We ran GW (G0W0 from PBE) on ordered AlAs0.5P0.5 in P-4m2 and found that its computed E_gap is 1.85 eV.

We ran PET-OMat-S (machine-learned potential) on the RuPt(11-20) surface in P-6m2 (6.9 Å thick film) and found that its surface energy is 2.32 J/m².

When the Zr3Si(100) surface in P42/n (10.9 Å thick film) is calculated with r2SCAN, the surface energy is 1.95 J/m².

We ran PBE+D3 on Sr2Cl2BrI in R3m and found that its computed lowest direct bandgap is 4.246 eV.

When a neutral Cu vacancy in NbCu2 in Fd-3m (24-atom cell, Cu-rich) is calculated with PET-MAD-S 1.6 (machine-learned potential), the formation enthalpy is 2.15 eV.

When Ca3SiGe5 in R3 is calculated with PBE, the average volume per atom is 23.4 Å³ per atom.

We ran AM05 on L12 ScPt3 in Pm-3m and found that its density of states within about 0.2 eV of the Fermi energy is 0.716 states/eV per atom and its average Fermi velocity is 3.814 10⁵ m/s.

We ran PBE on a neutral vacant Br site in CsKPdBr4 in Pmmm (vs. pure elements, 28 atoms/cell) and found that its formation enthalpy is 1.98 eV.

When the cobalt disilicide(110) surface in P4/mmm (5.7 Å thick film) is calculated with PBEsol, the net magnetization is 0.00 μB/atom.

When RuO2 in P42/mnm is calculated with PBEsol, the average volume per atom is 10.3 Å³ per atom. Experiment gives it a volume of 10.45 Å³/atom (diffraction).

We ran r2SCAN on a N-for-O substitution (6-fold site) in ordered SrZr0.5Ti0.5O3 in I4/m (site fraction 1/18) and found that its total magnetic moment per cell is 1.003 μB and its maximum site-projected spin moment is 0.531 μB.

We ran PBE+D3(BJ) on TiSSe in P63mc and found that its cell length a is 3.418 Å, its c lattice constant is 11.79 Å, its ρ is 4.425 g/cc, its mean distance to the closest neighbouring atom is 2.452 Å and its mean layer spacing is 5.895 Å.

We ran PBE on a P-for-Ge substitution in ordered Sn0.375Si0.125Ge0.5 in P-43m (12.5% P doping) and found that its cell length a is 6.051 Å, its average nearest-neighbor distance at the 4-coordinate dopant site is 2.617 Å and its volume change per atom is -0.117 %.

When the (11-20) surface of wurtzite CdTe in P63mc (11.7 Å film) is calculated with PBE, the mean distance to the closest neighbouring atom is 2.820 Å, the distance between the top and bottom atomic planes of the slab is 9.705 Å and the smallest interatomic separation is 2.781 Å.

When an isolated sheet of CdI2-type germanium diiodide in P-3m1 (number of layers: 4) is calculated with rev-vdW-DF2, the CBM depth below vacuum is 4.02 eV.

When the orthorhombic perovskite lanthanum gallate(001) surface (8.3 Å thick film) is calculated with PBEsol, the mean distance to the closest neighbouring atom is 2.023 Å, the distance between the top and bottom atomic planes of the slab is 7.422 Å and the smallest interatomic separation is 1.882 Å.

We ran PBEsol on an As-for-Se substitution in wurtzite zinc(II) selenide in P63mc (doped at 1 in 18, biaxially strained by +0.75% in the (0001) plane) (remark: doubtful) and found that its computed largest gap near EF is 1.128 eV. As measured, undoped ZnSe (hexagonal, P63mc) has a band gap of 2.79 eV.

When a neutral vacant Pt site in Cu3Au-type PtCu3 (32-atom supercell) is calculated with PBEsol, the mean outward NN displacement Δr around the defect is -0.045 Å and the maximum change in position of a host atom is 0.045 Å.

When the molybdenum dioxide(001) surface in Fd-3m (4.1 Å thick film) is calculated with r2SCAN, the surface energy is 0.36 J/m².

We ran PBEsol on the lithium gallium sulfide(11-20) surface in P3m1 (3.8 Å thick film) and found that its mean distance to the closest neighbouring atom is 2.233 Å, its distance between the top and bottom atomic planes of the slab is 2.535 Å and its smallest interatomic separation is 2.159 Å.

When the Li4RhH4(001) surface in I4/m (6.1 Å thick film) is calculated with PBE+rVV10L (remark: doubtful: it includes the strain energy of another functional's geometry), the surface energy is 0.75 J/m².

When the antifluorite lithium selenide(110) surface in Fm-3m (17.0 Å thick film) is calculated with HSE06@PBE, the CBM depth below vacuum is 1.87 eV.

When the Ga2AlP3(100) surface in Imm2 (3.9 Å thick film) is calculated with LDA, the ionization potential (IP) is 5.92 eV.

We ran RPBE on a Hg-for-Au substitution in rubidium auride in Pm-3m (site fraction 1/16) (remark: doubtful: it includes the strain energy of another functional's geometry) and found that its substitutional energy is -0.20 eV.

We ran LDA on a neutral Al-on-Mo antisite in A15 Mo3Al in Pm-3n (32-atom cell) and found that its density of states within about 0.4 eV of the Fermi energy is 0.488 states/eV per atom.

We ran PBE on an As-for-C substitution in Si2GeC in P63mc (site fraction 1/8) and found that its density of states within about 0.4 eV of the Fermi energy is 0.177 states/eV per atom.

We ran TPSS on the PbSnSSe(11-20) surface in R3m (8.4 Å thick film) (remark: doubtful: it includes the strain energy of another functional's geometry) and found that its surface energy is 0.21 J/m².

When the (11-20) surface of ZrSiC2 in P63mc (6.6 Å film) is calculated with PBE, the CBM depth below vacuum is 2.77 eV.

We ran PBEsol on the (110) surface of RuIrGeSi in P4mm (10.3 Å film) and found that its density of states within about 0.2 eV of the Fermi energy is 0.506 states/eV per atom.

When the FeTi2S2Se2(110) surface in C2/m (9.7 Å thick film) is calculated with PBEsol (remark: doubtful), the electronic density of states at the Fermi level N(EF) is 0.836 states/eV per atom.

When the hcp rhenium(10-10) surface (11.9 Å thick film) is calculated with PBEsol, the work function is 4.78 eV. As measured, it has a work function of 5.1 eV ((10-10) face, textured ribbon).

We ran HSE06 on the silicon-XII(11-20) surface (16.5 Å slab, dangling bonds saturated with H) and found that its computed lowest direct bandgap is 0.901 eV. Measurements on bulk Si (phase not stated) find a smallest direct gap of 3.4 eV (4.2 K, at Γ point).